{"compound": "In2V2O3S3", "space_group": "C2, monoclinic", "system": "↑↓↑↓ spin stacking of (100) planes", "method": "hybrid DFT (HSE06)", "magnetic moment [Bohr magnetons per atom]": 0.00}
{"compound": "Ga3P2As", "space_group": "I-4m2, tetragonal", "method": "DFT-PBE", "bulk modulus [GPa]": 71}
{"compound": "ordered Sc0.25Ga0.25Al0.5N", "space_group": "P4mm, tetragonal", "method": "PET-OMat-S (machine-learned potential)", "mean atomic volume [A^3/atom]": 9.7}
{"compound": "MgSiTa2O8", "space_group": "P2", "method": "DFT-PBEsol", "G_H [GPa]": 95.26, "Young's modulus (Voigt–Reuss–Hill average) [GPa]": 247.5, "Poisson's ratio (Hill)": 0.299, "aggregate compressional wave velocity V_P [km/s]": 6.700, "transverse acoustic velocity v_T in polycrystalline form [km/s]": 3.586}
{"compound": "InBP2", "space_group": "P3m1", "method": "PET-OMat-S (machine-learned potential)", "remark": "without LO-TO splitting", "highest phonon wavenumber at q = 0 (without LO–TO splitting) [cm^-1]": 677}
{"compound": "FeI3O9", "space_group": "P63, hexagonal", "system": "+0.8% uniaxial deformation along [0001]", "method": "DFT-PBE", "remark": "not the ground state; doubtful", "largest on-site spin moment [μ_B]": 3.972, "strain energy [meV/atom]": -0.014, "experimental value": "unstrained FeI3O9 (P63): ordered moment 4.08 μB (for Fe, 1.6 K, neutron powder diffraction)"}
{"compound": "ordered W0.5Mo0.5Al5", "space_group": "P312, trigonal", "system": "pressurized to 8 GPa", "method": "DFT-PBEsol", "theoretical energy gap [eV]": 0.00}
{"compound": "Be2NiAgAl2", "space_group": "Pm, monoclinic", "system": "pressurized to 12 GPa", "method": "DFT-PBEsol", "mean atomic volume [A^3/atom]": 11.9}
{"compound": "NbSiC2", "space_group": "P3m1, trigonal", "method": "DFT-PBE", "crystallographic density D_x [g/cm^3]": 4.875, "mean NN distance [Å]": 1.974, "a-axis lattice constant [Å]": 3.218, "mean distance d_avg of the 4 nearest atoms from the Nb site [Å]": 2.076}
{"compound": "tetragonal AgInS2", "method": "DFT (r2SCAN)", "theoretical energy gap [eV]": 0.81, "experimental value": "band gap 1.9 eV (chalcopyrite, 298 K, low-temperature form)"}
{"compound": "Tl2SbBi", "space_group": "P4/mmm, tetragonal", "method": "DFT-PBE", "remark": "doubtful", "mean Fermi speed [10⁵ m/s]": 6.584}
{"compound": "ordered In0.2Al0.8P", "space_group": "R3m, rhombohedral", "system": "+0.5% uniaxial deformation along [0001]", "method": "GFN1-xTB (tight binding)", "mean atomic volume [A^3/atom]": 22.5}
{"compound": "La2Al3In", "space_group": "Pmm2", "method": "PET-OMat-S (machine-learned potential)", "enthalpy of formation [eV atom⁻¹]": -0.47}
{"compound": "wurtzite GaN", "space_group": "P63mc, hexagonal", "system": "-0.5% uniaxial deformation along [0001]", "method": "DFT-PBEsol", "remark": "without LO-TO splitting", "highest phonon wavenumber at q = 0 (without LO–TO splitting) [cm^-1]": 685, "experimental value": "unstrained GaN (P63mc): highest zone-centre phonon 692 cm⁻¹ (300 K, inelastic x-ray scattering)"}
{"compound": "KLaZr2O6", "space_group": "P4/mmm", "method": "DFT-PBE", "theoretical E_g^dir [eV]": 3.202}
{"compound": "SnGe3", "space_group": "P-6m2", "system": "+2% biaxial strain in the (0001) plane", "method": "DFT (r2SCAN)", "a-axis lattice constant [Å]": 4.257, "unit cell dimension c [Å]": 13.59, "crystallographic density D_x [g/cm^3]": 5.241, "mean NN distance [Å]": 2.510, "shortest Sn–neighbor distance in the first coordination shell [Å]": 2.624, "distance from Sn to its farthest first-shell neighbor [Å]": 2.847}